How well do first-principles methods describe D022 HfGa3?

Formation energy: expt.: -169 kJ/mol, or -0.439 eV per atom (formation enthalpy, give or take 0.028, by direct synthesis calorimetry); -169.6 kJ/mol, or -0.4394 eV/atom (formation enthalpy, 298 K, direct synthesis calorimetry) | calculated: r2SCAN meta-GGA -0.413 eV/atom; the RPA on formation and cohesion (on r2SCAN's orbitals) -0.39 eV/atom; DFT (PBE) -0.378 eV/atom